| Crystal | Space group | Case | experiment | Method | Remark | Result |
|---|---|---|---|---|---|---|
| RhCuAl2 | Fm-3m | Sn substituting for Al, 1 in 16 | - | HSE06 | - | electronic density of states near the Fermi level (within about 0.4 eV) 0.303 states/eV per atom |
| TlSe-type In$_{0.5}$Ga$_{0.5}$Se | - | (100)-oriented surface, 4.1 Å film | - | r²SCAN | - | ionisation energy 5.56 eV |
| La$_3$PdGe$_3$ | Imm2, orthorhombic | - | - | PBEsol | - | calculated E$_{gap}$ 0.00 eV |
| PtAg$_4$Cu$_3$ | Pmmm, orthorhombic | - | - | r²SCAN | - | ρ 11.38 g/cc; mean distance to the closest neighbouring atom 2.728 angstrom; a-axis lattice constant 3.914 angstrom; lattice constant b 3.943 angstrom; lattice constant c 7.729 angstrom; average distance from Ag to its 12 nearest neighbors 2.763 angstrom |
| MoSn4S10 | C2/m | sheet, 2 layers | - | LDA | doubtful: the cells may differ in a second way, such as a distortion that only some of them made, so their differences needn't come from the stated change | work function Φ 6.18 eV |
| Na$_2$CdPbO$_4$ | P2/m, monoclinic | V$_{Na}^{0}$ center (site 1 of 2), 32-atom cell, from the pure elements | - | PBEsol | - | formation energy E$_f$ 3.89 eV |
| tetragonal rutile VO$_2$ | - | Ru$_{V}$ center, 25% Ru | - | r²SCAN | doubtful | a-axis lattice constant 4.581 angstrom; lattice constant c 2.831 angstrom; avg. dopant–NN distance (6 neighbors) 1.977 angstrom; relative variation of the volume per atom 1.840 % |
| GaAl$_4$N$_2$As$_3$ | R3m, rhombohedral | (11-20)-oriented surface, 5.5 Å film | - | HISS | doubtful: the cells may differ in a second way, such as a distortion that only some of them made, so their differences needn't come from the stated change | calculated minimum direct energy gap 1.513 eV |
| Ti$_3$Au$_4$ | I4/mmm, tetragonal | (100)-oriented surface, 6.7 Å film | - | PBEsol | - | electronic density of states near the Fermi level (within about 0.2 eV) 1.098 states/eV per atom; near-E$_F$ spin polarization 22.02 %; maximum local spin moment 1.064 μ_B |
| KAgCO$_3$ | Pcca, orthorhombic | - | - | HSE06 | - | calculated maximum gap around the Fermi energy 3.835 eV; calculated HOMO-LUMO gap 3.835 eV |
| NaTl3Br4 | Cmmm | Te substituting for Br (next to 2 Na and 4 Tl), 25% Te | - | r²SCAN | doubtful | M$_{tot}$ per cell 0.334 μ_B; maximum local spin moment 0.177 μ_B |
| HfMoSn$_2$Se$_8$ | C2/m, monoclinic | - | - | rev-vdW-DF2 | - | enthalpy of formation -0.55 eV/atom |
| BiSbSe2Te | P-1 | - | BiSbSe2Te (tetradymite solid solution, R-3m): band gap 0.3 eV (77 K, scanning tunneling spectroscopy) | r2SCAN+rVV10 | - | calculated maximum gap around the Fermi energy 0.771 eV; calculated HOMO-LUMO gap 0.771 eV |
| KCuHfS3 | Cmcm | - | a = 3.7, c = 9.86 Å (X-ray photographs at room temperature, on the paper's own axes) | HSE06 | - | a-axis lattice constant 3.722 angstrom; lattice constant b 14.22 angstrom; lattice constant c 9.732 angstrom; ρ 4.864 g/cc; mean distance to the closest neighbouring atom 2.489 angstrom; average distance from Cu to its 4 nearest neighbors 2.305 angstrom |
| V3B2 | P4/mbm | La substituting for V (12-fold site), 1 in 18 | - | PBEsol | - | a-axis lattice constant 5.747 angstrom; lattice constant c 3.027 angstrom; avg. dopant–NN distance (12 neighbors) 2.604 angstrom; relative variation of the volume per atom 3.957 % |
| LiCdPSe$_4$ | I-4, tetragonal | (100)-oriented surface, 6.2 Å film | - | HSE06 | - | surface energy γ 0.19 J/m² |